Calculated properties

ZnSnGeO5 (C2/c) / vdW-DF-cx (remark: doubtful: it includes the strain energy of another functional's geometry) / E_form -1.66 eV/atom
Co2NiAl (P4/mmm) / rev-vdW-DF2 (remark: doubtful: it includes the strain energy of another functional's geometry) / E_form -0.26 eV/atom
NbTa2VC3 (R3m) / RPA@r²SCAN / E_form -0.61 eV/atom
TiSnPtS6 (R3) / r²SCAN+D3(BJ) / E_form -0.82 eV/atom
ZrTi3Co2Si2 (Pm) / r2SCAN / E_form -0.56 eV/atom
MgZn3Se4 (P-43m) / r2SCAN / E_form -0.99 eV/atom
ScHf5N4 (C2/m) / TM (remark: doubtful: it includes the strain energy of another functional's geometry) / E_form -1.55 eV/atom
Tl4RuO4 (C2/m) / rSCAN (remark: doubtful: it includes the strain energy of another functional's geometry) / E_form -0.76 eV/atom
SnC2N4 (Pn-3m) / MACE-MPA-0 (machine-learned potential) / E_form 0.21 eV/atom
In3Al5PAs7 (Pm) / SCAN+rVV10 (remark: doubtful: it includes the strain energy of another functional's geometry) / E_form -0.47 eV/atom
WPt2Co (Cmcm) / MACE-MPA-0 (machine-learned potential) / E_form -0.21 eV/atom
La3CuPbS7 (P63) / HSE06 / E_form -1.63 eV/atom
HfZrC2 (P-3m1) / r2SCAN / E_form -1.01 eV/atom
CdMnSi (P4/nmm) / LDA (remark: doubtful: it includes the strain energy of another functional's geometry) / E_form 0.03 eV/atom
KSnTe2 (I4/mcm) / vdW-DF-cx / E_form -0.64 eV/atom
D019 MoCo3 / MACE-MPA-0 (machine-learned potential) / E_form -0.04 eV/atom; vs experiment: formation enthalpy -21.2 kJ/mol (298 K, solid-electrolyte emf data)
ScPtPdCu (Pmmm) / WC (remark: doubtful: it includes the strain energy of another functional's geometry) / E_form -0.82 eV/atom
Ag2Bi2ZrO4Se2 (I4/mmm) / r²SCAN+rVV10 (remark: doubtful: it includes the strain energy of another functional's geometry) / E_form -1.53 eV/atom
Ga5AsSb4 (I-4) / SevenNet-0+D3(BJ) (machine-learned potential) / E_form -0.12 eV/atom
Co3Ge2Se2 (R-3m) / LDA (remark: doubtful: it includes the strain energy of another functional's geometry) / E_form -0.19 eV/atom
Hg3ZnS2Se2 (P3m1) / LAK (remark: doubtful: it includes the strain energy of another functional's geometry) / E_form -0.24 eV/atom
C10H10F2CdN6O2 (P-1) / rVV10 / E_form -0.41 eV/atom
VPt (Pm-3m) / WC / E_form -0.20 eV/atom
ReFe2Al (F-43m) / LDA / E_form -0.04 eV/atom
Pd2CuAl (Fm-3m) / HSE06 (remark: doubtful: it includes the strain energy of another functional's geometry) / E_form -0.77 eV/atom
CuAl3As2Te2 (P-4m2) / LDA / E_form -0.38 eV/atom
ZrVMoGa4 (I-4m2) / HSE06 / E_form -0.43 eV/atom
Sr2WTiO6 (C2/m) / RPA@r²SCAN / E_form -2.98 eV/atom
In3Al2As2Sb3 (Cm) / vdW-DF2 (remark: doubtful: it includes the strain energy of another functional's geometry) / E_form -0.20 eV/atom
Zr4S4Se3Te (P3m1) / r²SCAN+D3(BJ) / E_form -1.65 eV/atom
Hg2Mg2S3Te (P4mm) / PBEsol / E_form -0.66 eV/atom
Mg2Sn2PAs3 (Amm2) / PBEsol+D3(BJ) (remark: doubtful: it includes the strain energy of another functional's geometry) / E_form -0.15 eV/atom